DFT results

PBE run on NbMoNi6 (space group Pmm2), 1 + 1 superlattice finished: ΔH_f = -0.21 eV atom⁻¹
PBE+D3(BJ) run on Bi₂Se₂Te, 2D sheet, 2L, θ = 180°, Se atop Te finished: ionization potential (IP) = 5.48 eV
LDA (VWN) run on Ti₂Te₂P, 2D sheet finished: DOS near E_F (about ±0.2 eV) = 0.484 states/eV per atom
PBE0@PBE run on orthorhombic ordered HfSi₀.₅Ge₀.₅O₄ (space group No. 65), 2/2 SL finished: computed bandgap energy = 4.16 eV
r2SCAN+D3(BJ) run on BiSbSe2Te, sheet, two layers, turned 180°, Se over Te (remark: doubtful) finished: ionization potential (IP) = 5.46 eV
PBEsol run on orthorhombic In₆PNAs₄ (space group No. 25), 1/1 SL finished: average distance from P to its 4 nearest neighbors = 2.522 angstrom
PBE+D4 run on cubic AuLiMg₂ (space group No. 225), 1/1 SL finished: DOS near E_F (about ±0.4 eV) = 0.324 states/eV per atom
BLYP run on trigonal MoTiC (space group No. 156) finished: DOS near E_F (about ±0.4 eV) = 0.610 states/eV per atom
PET-OMat-S (machine-learned potential) run on tetragonal MgLiAs (space group No. 129) finished: ΔH_f = -0.68 eV atom⁻¹
revTPSS run on orthorhombic AlIn₃PNSb₂ (space group No. 25), 1/1 SL finished: computed bandgap energy = 0.00 eV
PBEsol+D3 run on ZnSnTe₂, 2D sheet, bilayer, parallel stacking, Te above a hollow site (remark: doubtful) finished: ionization potential (IP) = 5.72 eV
PET-MAD-S 1.6 (machine-learned potential) run on monoclinic In₃Mg₃Si₂ (space group No. 6) finished: ΔH_f = 0.09 eV atom⁻¹
r2SCAN+D3(BJ) run on IrO₂, 2D sheet finished: DOS near E_F (about ±0.2 eV) = 0.842 states/eV per atom
LDA (VWN) run on fcc Ir (space group Fm-3m) finished: DOS near E_F (about ±0.4 eV) = 0.984 states/eV per atom, direction-averaged Drude plasma frequency = 10.43 eV, direction-averaged resistivity scaling figure of merit (ρ_0λ) = 3.735 10⁻¹⁶ Ω m² [experiment: Ir (Fm-3m): product of resistivity and mean free path 3.8 10⁻¹⁶ Ω m² (film, 295 K, by Fuchs' model, Fuchs-Sondheimer fit of resistivity against thickness)]
MACE-MPA-0 (machine-learned potential) run on monoclinic NiPdGeSi (space group No. 6) finished: ΔH_f = -0.40 eV atom⁻¹
PBE run on tetragonal ordered InNa₀.₅Li₀.₅O (space group No. 123), 2/2 SL finished: ΔH_f = -0.97 eV atom⁻¹